Calculated properties

hexagonal TiReGe in P6̄2m (+1% uniaxial strain along [11-20]) was studied in DFT-PBE, where its E(ε) − E(0) equals 1.150 meV per atom and its uniaxial stress (tension positive) equals 2.444 GPa.
Within DFT-PBE, Zn2Si2S3Te3 in C2/m (+4.5% shear strain between [001] and [010]) is found to have a nearest-neighbor distance averaged over all atoms of 2.427 Å, a shortest S–neighbor distance in the first coordination shell of 2.203 Å and a maximum first-shell bond length around sulfur of 2.722 Å.
orthorhombic Pb₂HfSnO₆ in Pmm2 (+1.2% biaxial strain in the (001) plane) was studied in HSE06@PBE, where its calculated lowest direct band-gap energy E_dir equals 3.672 eV.
Within PET-MAD-S 1.6 (machine-learned potential), cubic OsGe in P2₁3 is found to have a lowest optical phonon frequency at Γ (imaginary shown as negative) of 102.6 cm-1.
rhombohedral Zr₂CN in R3̄m (+1% biaxial strain in the (0001) plane, other dimensions held) was studied in rev-vdW-DF2, where its electronic DOS in a window of about ±0.2 eV centered on the Fermi energy equals 0.258 states/eV per atom and its average vF equals 8.002 10⁵ m/s.
hexagonal ScPbAsI₂ in P6̄m2 was studied in optB88-vdW, where its hole effective mass (harmonic mean over directions) equals 0.785 m0.
trigonal InGa₂SbBi₂ in P3m1 (+0.75% biaxial strain in the (0001) plane) was studied in DFT-r2SCAN, where its electronic DOS in a window of about ±0.2 eV centered on the Fermi energy equals 0.053 states/eV per atom, its E(ε) − E(0) equals 0.930 meV per atom and its mean biaxial stress (tension positive) equals 0.667 GPa.
Within DFT-HSE06, trigonal Zn₂In₂S₅ in P3̄m1 is found to have a calculated energy band gap of 1.0 eV. When Zn2In2S5 (hexagonal) is measured, the optical gap is 2.5 eV (300 K, fundamental absorption edge).
Within PBE0@PBE, tetragonal Tl₂CdSnTe₄ in I4̄2m (+1.5% uniaxial strain along [110], other dimensions held) is found to have a calculated lowest direct band-gap energy E_dir of 1.727 eV.
2H-aluminum phosphide (+2% uniaxial strain along [1-100]) was studied in BLYP, where its E(ε) − E(0) equals 3.347 meV per atom and its uniaxial stress (tension positive) equals 2.422 GPa.
Within DFT-PBE, orthorhombic Li₅PS₄Cl₂ in Amm2 (-0.5% biaxial strain in the (001) plane) is found to have a cell volume per atom of 19 Å^3/atom.
An isolated sheet of Cd₃GeSSe₂Te was studied in PBE+rVV10L (remark: doubtful), where its work function equals 4.5 eV.
monoclinic SnGeSb₂Te₅ in Cm (-1% uniaxial strain along [001]) was studied in DFT-PBE, where its E(ε) − E(0) equals 0.516 meV per atom and its uniaxial stress (tension positive) equals -0.405 GPa.
Within PW91, monoclinic GaAlAsSb in C2/m is found to have an electronic DOS in a window of about ±0.2 eV centered on the Fermi energy of 0.349 states/eV per atom and an average vF of 10.53 10⁵ m/s.
Within DFT (LDA), B2 PdIn is found to have an electronic DOS in a window of about ±0.2 eV centered on the Fermi energy of 0.359 states/eV per atom and an average vF of 10.16 10⁵ m/s.
tetragonal Sr₂Hf₂O₅Te in I422 (at 2 GPa) was studied in HSE06@PBE, where its calculated energy band gap equals 2.9 eV.
rhombohedral antimony(III) telluride in R3̄m (+1% biaxial strain in the (0001) plane) was studied in PET-OMat-S+D3(BJ) (machine-learned potential), where its cell volume per atom equals 32 Å^3/atom. Measurements on unstrained Sb2Te3 (R-3m) find a volume of 31.97 Å³/atom (302 K, diffraction).
YFe2Al10 in Cmcm was studied in DFT-PBE, where its total magnetic moment per atom equals 0.0 μ_B/atom.
tetragonal LiBiCr₄O₈ in I4̄m2 (+3.6% uniaxial strain along [100], other dimensions held) was studied in DFT-PBEsol, where its total magnetic moment per atom equals 0.0 μ_B/atom.
Within r2SCAN+D3(BJ), tetragonal Sc₂ReO₅ in P4/n is found to have a calculated lowest direct band-gap energy E_dir of 0.988 eV.
monoclinic WReS₄ in Cm was studied in PBE+D3(BJ), where its cell volume per atom equals 17 Å^3/atom.
Within DFT-PBEsol, rhombohedral MgZn₂O₃ in R3 (at 5 GPa) is found to have a lowest optical phonon frequency at Γ (imaginary shown as negative) of 100.4 cm-1, a mean clamped-ion dielectric constant of 4.069 and a n∞ (orientational average) of 2.017.
Within rSCAN, hexagonal TiSiC₂ in P6₃mc is found to have a hole effective mass (harmonic mean over directions) of 0.641 m0.
NaCl-type sodium iodide was studied in DFT-PBEsol (remark: without LO-TO splitting), where its highest Γ-point phonon frequency equals 121 cm-1. Experimentally, NaI (Fm-3m) has a highest zone-centre phonon of 115 cm⁻¹ (film, far-infrared transmission).